Calculated properties

SevenNet-l3i5+D3(BJ) (machine-learned potential) run on monoclinic GaIn2Sb3 in Cc finished: minimum optical phonon frequency ω_min at the Γ point (imaginary modes negative) = 27.43 cm-1
DFT (PBE) run on Ta2N in P63/mmc finished: density = 15.33 g cm⁻³, mean nearest-neighbour (NN) spacing = 2.234 Å, lattice constant a = 2.948 Å, unit-cell parameter c = 10.82 Å, mean Ta-site bond distance (CN = 3) = 2.234 Å; vs expt.: Ta2N (hexagonal): density 15.81 g/cm³
DFT (r2SCAN) run on tetragonal CdHgSe2 in P-4m2 (remark: without LO-TO splitting) finished: maximum zone-center phonon frequency (no LO-TO splitting) = 178 cm-1
DFT (PBEsol) run on orthorhombic MoTi in Cmmm (remark: without LO-TO splitting) finished: maximum zone-center phonon frequency (no LO-TO splitting) = 236 cm-1
DFT (PBE) run on hexagonal AlAs in P6_3/mmc, at 2 gigapascals finished: density of electronic states g(E) within roughly 0.2 eV on either side of the Fermi level = 0.220 states/eV per atom, average vF = 5.959 10⁵ m/s
DFT (r2SCAN) run on tetragonal CCu2Mn6O in P4/mmm finished: net magnetization = 2.1 Bohr magnetons per atom
PW91 run on tetragonal Cl4Cs2InLi in P4mm finished: average electron effective mass = 0.57 m0
rSCAN run on ScHf2Nb in Pmm2 (remark: doubtful: it includes the strain energy of another functional's geometry) finished: formation energy from the elements = 0.1 eV per atom
DFT (r2SCAN) run on tetragonal HfO4Sn in I4_1md, at 15 gigapascals finished: directionally averaged hole effective mass (harmonic mean) = 1.651 m0
PET-OMat-S+D3(BJ) (machine-learned potential) run on Rb2HfCl6 in Fm-3m, on the lattice of Cs2HfCl6 (remark: without LO-TO splitting) finished: maximum zone-center phonon frequency (no LO-TO splitting) = 321 cm-1
vdW-DF-C09 run on orthorhombic BiCuO2 in Immm, under biaxial strain of -2.25% in the (010) plane, other dimensions fixed (remark: doubtful) finished: directionally averaged hole effective mass (harmonic mean) = 1.319 m0
DFT (PBEsol) run on CrOsO6 in P4/mbm, +1% biaxial strain in the (001) plane, other dimensions held finished: computed band gap = 0.0 eV
DFT (PBE) run on orthorhombic AlAsGaSb in Pmm2 finished: formation energy from the elements = -0.3 eV per atom
DFT (r2SCAN) run on orthorhombic Cr2P4TaW in Amm2, at 3 gigapascals finished: longest Cr bond length in the first coordination shell = 2.374 Å, (V − V0)/V0 = -1.381 %
DFT (PBEsol) run on hexagonal CoRh in P-6m2, (0001) in-plane biaxial strain of +3% finished: computed band gap = 0.0 eV
DFT (PBEsol) run on monoclinic B8CrMn in C2/m, (001) in-plane biaxial strain of +1.5% finished: cell volume per atom = 7 Å³/atom
DFT (PBE) run on monoclinic Na2O4SiZn in Pc, (001) in-plane biaxial strain of +1.2% finished: energy difference ΔE with respect to the unstrained lattice = 0.869 meV per atom, mean in-plane stress (negative in compression) = 1.038 GPa
LAK run on cubic GeO4Ti in F-43m finished: cell volume per atom = 23 Å³/atom
DFT (PBE) run on rhombohedral BiGaPb6 in R-3m finished: formation energy from the elements = 0.1 eV per atom
DFT (PBE) run on rhombohedral Ga3In4P7 in R3m finished: lattice constant a = 4.076 Å, unit-cell parameter c = 70.15 Å, density = 4.369 g cm⁻³, mean nearest-neighbour (NN) spacing = 2.459 Å
MACE-MPA-0 (machine-learned potential) run on tetragonal AuIn in P4/mmm, +3% [001] uniaxial strain finished: minimum optical phonon frequency ω_min at the Γ point (imaginary modes negative) = 53.72 cm-1
DFT (PBE) run on cubic BaLaMg4 in F-43m (remark: doubtful: it includes the strain energy of another functional's geometry) finished: formation energy from the elements = -0.1 eV per atom
WC run on niningerite (MgS) finished: directionally averaged hole effective mass (harmonic mean) = 0.488 m0
DFT (r2SCAN) run on trigonal Al3As2Sb in P3m1 finished: C13 = 33.83 GPa, C33 = 138.6 GPa, C44 = 34.91 GPa, Poisson's ratio (Voigt–Reuss–Hill average) = 0.254, Vickers hardness predicted by an empirical model = 6.006 GPa, aggregate compressional wave velocity VP = 5.559 km s⁻¹
rSCAN run on hexagonal AsGa in P6_3/mmc finished: density of electronic states g(E) within roughly 0.2 eV on either side of the Fermi level = 0.397 states/eV per atom, E − EZB = 456.3 meV per atom
GFN1-xTB (tight binding) run on rhombohedral C5GeSi4 in R3m finished: directionally averaged hole effective mass (harmonic mean) = 0.915 m0, G_Hill = 130.8 GPa, aggregate Young's modulus Y (VRH) = 321.2 GPa, Poisson's ratio (Voigt–Reuss–Hill average) = 0.228, Vickers hardness predicted by an empirical model = 19.75 GPa
WC run on TaTi3Si4 in Pmmm finished: density of electronic states g(E) within roughly 0.2 eV on either side of the Fermi level = 0.592 states/eV per atom
MACE-MPA-0 (machine-learned potential) run on trigonal CN2Nb2W in P3m1 finished: cell volume per atom = 11 Å³/atom
DFT (PBEsol) run on cubic IrS2 in Pa-3 finished: cell volume per atom = 15 Å³/atom; vs expt.: IrS2 (Pnma): volume 16.54 Å³/atom (diffraction)
r2SCAN+D3(BJ) run on monoclinic Se3Te5W4 in Pm, (001) in-plane biaxial strain of +0.5% finished: cell volume per atom = 24 Å³/atom
DFT (PBE) run on orthorhombic O2SZn3 in Cmc2_1, (001) in-plane biaxial strain of +1.5% finished: average electron effective mass = 0.15 m0
DFT (PBE) run on tetragonal NbO6Sr2Zr in P4/mmm, P4mm symmetry prior to optimization finished: computed band gap = 0.0 eV